Calculated properties

PbMgSSe (space group R-3m) by SevenNet-0 (machine-learned potential) → volume per atom 23.7 Å³/atom
Zn5S2Se2Te (space group P-1) by PET-OMAD-S (machine-learned potential) → volume per atom 18.5 Å³/atom
SnCr₂Ag₂S₆ (space group C2/m), C2/m order with 33% unlike pairs by r2SCAN (remark: doubtful: the cells may differ in a second way, such as a distortion that only some of them made, so their differences needn't come from the stated change) → volume per atom 20.5 Å³/atom
Ge₂N₂O (space group Cmc2₁), +1% uniaxial strain along [010] by LDA → volume per atom 13.4 Å³/atom; vs measured: unstrained Ge2N2O (Cmc21): volume = 13.68 Å³/atom (diffraction)